{"formula": "simple cubic arsenic", "experimental value": "As (R-3m): volume 21.33 Å³/atom (78 K, diffraction)", "xc": "PBE+D3(BJ)", "volume per atom [Å^3/atom]": 19.5}
{"formula": "ordered In0.5Ga1.5O3", "sg": "Cm", "case": "+2% equibiaxial strain in (010)", "xc": "GFN1-xTB (tight binding)", "energy relative to the unstrained structure [meV per atom]": 6.473, "average in-plane stress (σxx + σyy)/2 (tensile > 0) [GPa]": 4.244}
{"formula": "Sb2O2ClBr", "case": "isolated sheet", "xc": "DFT (LDA)", "remark": "doubtful", "hole conductivity effective mass (directional harmonic mean) [m_0]": 0.657}
{"formula": "SnSi5Ge6", "sg": "P3m1", "case": "+1.5% biaxial strain in the (0001) plane", "xc": "DFT (PBEsol)", "lattice constant a [Å]": 4.022, "c [Å]": 19.59, "calculated density [g cm⁻³]": 4.205, "mean nearest-neighbor separation [Å]": 2.429, "shortest Sn nearest-neighbour distance [Å]": 2.554, "longest Sn–neighbour distance in the first coordination sphere [Å]": 2.640}
{"formula": "InBP2", "sg": "P-4m2", "case": "+1% equibiaxial strain in (001)", "xc": "LAK", "volume per atom [Å^3/atom]": 18.6}
{"formula": "GdOs2Pd2B4", "sg": "P42", "xc": "PBE+U", "largest on-site spin moment [μB]": 6.890}
{"formula": "Y2AgO4", "sg": "I4/mmm", "xc": "MACE-MPA-0 (machine-learned potential)", "lowest optical phonon frequency at Γ (imaginary shown as negative) [cm-1]": -129.4}
{"formula": "Gd3Au3As4", "sg": "I-43d", "xc": "PBE+U", "volume per atom [Å^3/atom]": 22.3}